First-principles data

## TiAgCu<sub>2</sub> [I4/mmm], in the unit cell of TiRhCu<sub>2</sub>
r²SCAN results
theoretical energy band gap: 0.0 eV

## Ba<sub>2</sub>Sc<sub>2</sub>O<sub>5</sub> [P4/mmm], at p = 9 GPa
DD-PBE0 results
theoretical energy band gap: 3.7 eV

## cubic ReO<sub>3</sub>, +1% uniaxial deformation along [111]
r²SCAN results
theoretical energy band gap: 0.0 eV
measured: unstrained ReO3 (Pm-3m): band gap = 0 eV (a metal, no gap)

## Na<sub>3</sub>BiS<sub>4</sub> [I-43m]
HSE results
theoretical energy band gap: 2.0 eV